Computed values

## stannite-type Ag$_2$FeSnS$_4$
r2SCAN results
largest atomic magnetic moment: 3.28 μ_B
spontaneous magnetization: 0.00 T
ferromagnetic stabilization energy relative to the lowest competing magnetic order: -11 meV per magnetic atom

## Sr2FeAlO6 [P4/mmm]
r2SCAN results
largest atomic magnetic moment: 2.51 μ_B
spontaneous magnetization: 0.00 T
abs((N_↑ − N_↓)/(N_↑ + N_↓)) at E$_F$: 0.0 %
ferromagnetic stabilization energy relative to the lowest competing magnetic order: -8 meV per magnetic atom

## WCrSi [Cmcm]
r2SCAN results
largest atomic magnetic moment: 1.12 μ_B
spontaneous magnetization: 0.00 T
abs((N_↑ − N_↓)/(N_↑ + N_↓)) at E$_F$: 0.0 %
ferromagnetic stabilization energy relative to the lowest competing magnetic order: -34 meV per magnetic atom

## CrWCl$_6$ [P-31m]
r²SCAN+U+rVV10 results
largest atomic magnetic moment: 2.66 μ_B
spontaneous magnetization: 0.00 T
ferromagnetic stabilization energy relative to the lowest competing magnetic order: -108 meV per magnetic atom

## Cs$_2$NiCl$_5$ [P4/mmm]
r²SCAN+U+rVV10 results
largest atomic magnetic moment: 1.11 μ_B
spontaneous magnetization: 0.00 T
ferromagnetic stabilization energy relative to the lowest competing magnetic order: -84 meV per magnetic atom

## CrNb$_2$Se$_4$ [C2/m]
PBE results
largest atomic magnetic moment: 3.00 μ_B
spontaneous magnetization: 0.00 T
abs((N_↑ − N_↓)/(N_↑ + N_↓)) at E$_F$: 0.0 %
ferromagnetic stabilization energy relative to the lowest competing magnetic order: -11 meV per magnetic atom

## Cs$_2$CoVO$_5$ [P2$_1$]
r2SCAN results
largest atomic magnetic moment: 2.59 μ_B
spontaneous magnetization: 0.00 T
ferromagnetic stabilization energy relative to the lowest competing magnetic order: -176 meV per magnetic atom

## MnTiO4 [P-421m]
r²SCAN+U results
largest atomic magnetic moment: 2.55 μ_B
spontaneous magnetization: 0.00 T
ferromagnetic stabilization energy relative to the lowest competing magnetic order: -6.5 meV per magnetic atom

## LuAuBe$_4$ [F-43m]
r2SCAN results
largest atomic magnetic moment: 0.24 μ_B
spontaneous magnetization: 0.22 T
abs((N_↑ − N_↓)/(N_↑ + N_↓)) at E$_F$: 8 %
ferromagnetic stabilization energy relative to the lowest competing magnetic order: 7 meV per magnetic atom

## CuFe$_3$S$_5$ [P2$_1$]
r2SCAN results
largest atomic magnetic moment: 3.38 μ_B
spontaneous magnetization: 0.00 T
ferromagnetic stabilization energy relative to the lowest competing magnetic order: -489 meV per magnetic atom

## V3Os4Si [Im-3m]
r2SCAN results
largest atomic magnetic moment: 0.84 μ_B
spontaneous magnetization: 0.26 T
abs((N_↑ − N_↓)/(N_↑ + N_↓)) at E$_F$: 67 %
ferromagnetic stabilization energy relative to the lowest competing magnetic order: 21 meV per magnetic atom

## Cr$_4$Sb$_3$AsO$_{16}$ [Fmmm]
r²SCAN+U results
largest atomic magnetic moment: 2.40 μ_B
spontaneous magnetization: 0.00 T
ferromagnetic stabilization energy relative to the lowest competing magnetic order: -7 meV per magnetic atom

## Sr$_2$FeInO$_5$ [Ima2]
BEEF-vdW results
largest atomic magnetic moment: 3.42 μ_B
spontaneous magnetization: 0.00 T
ferromagnetic stabilization energy relative to the lowest competing magnetic order: -199 meV per magnetic atom

## NiRuO3(OH) [Pm, no. 6]
r²SCAN+U results
largest atomic magnetic moment: 1.61 μ_B
spontaneous magnetization: 0.00 T

## K2MgCrF6 [P4/mmm]
PBE+U results
largest atomic magnetic moment: 3.14 μ_B
spontaneous magnetization: 0.00 T
ferromagnetic stabilization energy relative to the lowest competing magnetic order: -8 meV per magnetic atom

## CuCoMnSe$_4$ [Imma]
r2SCAN results
largest atomic magnetic moment: 3.42 μ_B
spontaneous magnetization: 0.27 T
abs((N_↑ − N_↓)/(N_↑ + N_↓)) at E$_F$: 68 %
ferromagnetic stabilization energy relative to the lowest competing magnetic order: 29 meV per magnetic atom

## CoPd$_2$Te$_2$ [Ibam]
r2SCAN results
remark: the magnetic order is undecided
largest atomic magnetic moment: 0.43 μ_B
spontaneous magnetization: 0.00 T
abs((N_↑ − N_↓)/(N_↑ + N_↓)) at E$_F$: 0.0 %
ferromagnetic stabilization energy relative to the lowest competing magnetic order: -3 meV per magnetic atom

## Na2CuBr4 [C2/m]
r2SCAN results
largest atomic magnetic moment: 0.51 μ_B
spontaneous magnetization: 0.00 T
ferromagnetic stabilization energy relative to the lowest competing magnetic order: -2 meV per magnetic atom

## FeRu [Pm-3m]
r2SCAN results
largest atomic magnetic moment: 3.16 μ_B
spontaneous magnetization: 0.00 T
abs((N_↑ − N_↓)/(N_↑ + N_↓)) at E$_F$: 0.0 %
ferromagnetic stabilization energy relative to the lowest competing magnetic order: -44.2 meV per magnetic atom

## Li$_2$GdAu$_4$ [I4/mmm]
PBEsol results
largest atomic magnetic moment: 6.97 μ_B
spontaneous magnetization: 0.67 T
abs((N_↑ − N_↓)/(N_↑ + N_↓)) at E$_F$: 1 %
ferromagnetic stabilization energy relative to the lowest competing magnetic order: 7 meV per magnetic atom

## Sr2FeTiO6 [C2/m]
r2SCAN results
largest atomic magnetic moment: 3.90 μ_B
spontaneous magnetization: 0.00 T
ferromagnetic stabilization energy relative to the lowest competing magnetic order: -19 meV per magnetic atom

## Mn4FeCo2 [I4/mmm]
r2SCAN results
largest atomic magnetic moment: 3.73 μ_B
spontaneous magnetization: 0.00 T
abs((N_↑ − N_↓)/(N_↑ + N_↓)) at E$_F$: 0.0 %

## AgNiCl$_4$ [P1]
r²SCAN+U results
largest atomic magnetic moment: 1.68 μ_B
spontaneous magnetization: 0.00 T
ferromagnetic stabilization energy relative to the lowest competing magnetic order: -2 meV per magnetic atom

## K6CuSi2O8 [P-1]
r2SCAN results
largest atomic magnetic moment: 0.61 μ_B
spontaneous magnetization: 0.00 T
ferromagnetic stabilization energy relative to the lowest competing magnetic order: -2 meV per magnetic atom

## CuFeO(PO4) [Pnma]
r²SCANh results
largest atomic magnetic moment: 3.90 μ_B
spontaneous magnetization: 0.00 T
ferromagnetic stabilization energy relative to the lowest competing magnetic order: -23 meV per magnetic atom

## CoMn$_2$O$_4$ (cobalt manganite) [Cm]
r²SCAN+U+rVV10 results
largest atomic magnetic moment: 3.94 μ_B
spontaneous magnetization: 0.78 T
ferromagnetic stabilization energy relative to the lowest competing magnetic order: -38 meV per magnetic atom
lab value: CoMn2O4 (spinel): saturation moment per atom = 0.014 μB (4 K)

## TbTiGe [P4/nmm]
PBE results
remark: 4f moments left out
largest atomic magnetic moment: 0.38 μ_B
spontaneous magnetization: 0.04 T
abs((N_↑ − N_↓)/(N_↑ + N_↓)) at E$_F$: 18 %
ferromagnetic stabilization energy relative to the lowest competing magnetic order: 8 meV per magnetic atom
lab value: ordered moment = 9 μB (for Tb, 2 K, neutron powder diffraction)

## Na$_2$MnSnTe$_4$ [C2]
r²SCAN+rVV10 results
largest atomic magnetic moment: 4.35 μ_B
spontaneous magnetization: 0.00 T
ferromagnetic stabilization energy relative to the lowest competing magnetic order: -8 meV per magnetic atom

## KMn$_2$AsTe [I4mm]
r2SCAN results
largest atomic magnetic moment: 4.05 μ_B
spontaneous magnetization: 0.00 T
ferromagnetic stabilization energy relative to the lowest competing magnetic order: -380 meV per magnetic atom

## SrGdMo$_2$O$_6$ [P2$_1$]
r²SCAN+U results
largest atomic magnetic moment: 6.87 μ_B
spontaneous magnetization: 0.00 T

## Sc$_2$Fe$_3$Ge [P6$_3$/mmc]
r2SCAN results
largest atomic magnetic moment: 2.47 μ_B
spontaneous magnetization: 0.00 T
abs((N_↑ − N_↓)/(N_↑ + N_↓)) at E$_F$: 0.0 %
ferromagnetic stabilization energy relative to the lowest competing magnetic order: -43 meV per magnetic atom

## CsFe$_2$O$_4$ [P-1]
r²SCAN+U results
largest atomic magnetic moment: 3.94 μ_B
ferromagnetic stabilization energy relative to the lowest competing magnetic order: -52 meV per magnetic atom